formula & symmetry & case & functional & remark & result & measured \\
\hline
Zr$_2$Ga & I4/mmm & - & r2SCAN & - & mean atomic volume 20 A^3/atom & Zr2Ga (I4/mcm): volume 20.39 Å³/atom (diffraction) \\
Pd$_4$PtAg$_4$ & I4/mmm & uniaxial [001] strain of +1% & EAM (force field) & - & lowest zone-center optical phonon frequency (negative if imaginary) 89.90 1/cm & - \\
silver cadmium iodide & P$\bar{4}$2m & - & optB88-vdW & - & C$_{13}$ 17.94 GPa; C$_{33}$ 29.63 GPa; C$_{44}$ 6.45 GPa; VRH Poisson's ratio 0.375; longitudinal wave velocity of the polycrystalline aggregate 2.222 km s⁻¹; v$_t$ (polycrystal) 0.994 km s⁻¹ & - \\
La$_2$GaAl$_2$Ge & P$\bar{6}$m2 & (0001) biaxial strain, ε = -0.5% & HSE06 & without LO-TO splitting & highest optical phonon frequency at Γ 360 1/cm & - \\
ordered In0.25Ga0.25Al0.5N & No. 25 & - & DD-r²SCANH & - & calculated minimum vertical band gap 3.556 eV & - \\
TaW$_2$B$_6$ & R$\bar{3}$m & uniaxial [11$\bar{2}$0] strain of -0.5% & r2SCAN & - & unit cell dimension a 5.290 Å; c 9.923 Å; density 12.74 g/cm3; average nearest-neighbor distance 1.940 Å; shortest W–neighbor distance in the first coordination shell 2.325 Å; maximum distance from W to its first-shell neighbors 2.503 Å & - \\
Sc$_2$ZnAl & P4/mmm & (110) biaxial strain, ε = +1% & HSE06 & - & density of states within about 0.2 eV of the Fermi energy 0.420 states/eV per atom; mean Fermi velocity ⟨v$_F$⟩ 4.625 10⁵ m/s; strain-induced change in total energy 2.278 meV per atom; average in-plane normal stress (+ tensile, − compressive) 1.846 GPa & - \\
Li$_2$CrOF$_5$ & Cm & - & MVS & - & maximum atom-resolved spin moment 1.226 μB & - \\
CaLaAuIn & F$\bar{4}$3m & - & vdW-DF-cx & - & calculated energy gap 0.0 eV & - \\
YAlIn$_2$N$_4$ & P$\bar{4}$2m & - & PET-OMat-S (machine-learned potential) & without LO-TO splitting & highest optical phonon frequency at Γ 620 1/cm & - \\
CoRh$_2$Ni & I$\bar{4}$m2 & - & PBEsol & - & longitudinal wave velocity of the polycrystalline aggregate 6.026 km s⁻¹; v$_t$ (polycrystal) 3.324 km s⁻¹; Debye temperature from elastic constants 481.2 K & - \\
VFeCoGa & F-43m & - & LDA & - & density of states within about 0.2 eV of the Fermi energy 1.016 states/eV per atom; mean Fermi velocity ⟨v$_F$⟩ 1.397 10⁵ m/s; spin polarization near E$_F$ 56.76 %; maximum atom-resolved spin moment 0.475 μB & - \\
In$_2$AlNAs$_2$ & I$\bar{4}$m2 & (001) biaxial strain, ε = +0.5% & PET-OMat-S (machine-learned potential) & - & strain-induced change in total energy 0.370 meV per atom; average in-plane normal stress (+ tensile, − compressive) 0.517 GPa & - \\
Zr2Ti3VO2 & Imm2 & -3.6% uniaxial strain along [010] & HSE12s & - & density of states within about 0.2 eV of the Fermi energy 0.433 states/eV per atom & - \\
BaSrCdTeO$_6$ & Cm & - & HSE06 & - & calculated minimum vertical band gap 3.296 eV & - \\
NaLiSrSiO4 & I-4 & - & MS2 & - & formation enthalpy -2.7 eV atom⁻¹ & - \\
Hf2ZrSeTe5 & P3m1 & at 4 GPa & r²SCAN+D3(BJ) & - & mean atomic volume 27 A^3/atom & - \\
ScCu$_2$ & P6/mmm & lattice parameters set to ScZn$_2$ values & LDA & - & density of states within about 0.2 eV of the Fermi energy 0.752 states/eV per atom; mean Fermi velocity ⟨v$_F$⟩ 4.209 10⁵ m/s & - \\
MgTlO$_6$I & P312 & under 16 GPa pressure & HSE06 & - & calculated minimum vertical band gap 3.173 eV & - \\
SnCd$_3$SeTe$_3$ & R3m & - & r2SCAN & - & density 5.561 g/cm3; average nearest-neighbor distance 2.806 Å; unit cell dimension a 4.797 Å; c 41.25 Å; ⟨d$_{NN}$⟩ (Sn site, 4-fold coordination) 2.820 Å & - \\
K$_2$H$_6$GeO$_6$ & R$\bar{3}$ & lattice parameters set to K$_2$H$_6$PbO$_6$ values & TASK & - & calculated energy gap 6.6 eV & - \\
CsMgRhCl6 & P312 & - & BEEF-vdW & - & arithmetic mean of the Voigt and Reuss shear moduli 7.95 GPa; Young's modulus (Voigt–Reuss–Hill average) 20.83 GPa; C$_{11}$ 38.65 GPa; C$_{12}$ 14.73 GPa; C$_{13}$ 10.70 GPa & - \\
BaCd$_5$ & P6/mmm & - & HSEsol+SOC & - & calculated energy gap 0.0 eV & - \\
Ni$_4$LiCu & P2/m & - & r²SCAN+rVV10 & - & total magnetic moment per atom 0.4 Bohr magnetons per atom & - \\
indium monosulfide & R$\bar{3}$m & (0001) biaxial strain, ε = -3% & HSE06+D3(BJ) & - & calculated minimum vertical band gap 2.225 eV & unstrained InS (orthorhombic, Pnnm): smallest direct gap 2.58 eV (single crystal, 10 K, optical absorption) \\
HfNbInAl & P4mm & - & PET-OMat-S (machine-learned potential) & - & lowest zone-center optical phonon frequency (negative if imaginary) 82.21 1/cm & - \\
Rb$_2$ScInBr$_6$ & R3 & lattice parameters set to K$_2$ScInBr$_6$ values & optPBE-vdW & - & calculated energy gap 2.1 eV & - \\
InMgBi & F-43m & at 3 GPa & PBEsol & - & density of states within about 0.2 eV of the Fermi energy 0.283 states/eV per atom; mean Fermi velocity ⟨v$_F$⟩ 7.371 10⁵ m/s & - \\
KZrF$_5$ & Immm & (001) biaxial strain, ε = -0.5% & PBEsol & - & static relative permittivity 9 & - \\
Cs$_2$Li$_2$MgZnS$_4$ & C222 & - & PBE0 & - & mean atomic volume 24 A^3/atom & - \\
Ti$_2$AlC & R$\bar{3}$m & - & PBEsol & - & formation enthalpy -0.7 eV atom⁻¹ & - \\
Ca3CoC4 & C2/m & - & vdW-DF-cx & - & mean atomic volume 15 A^3/atom & - \\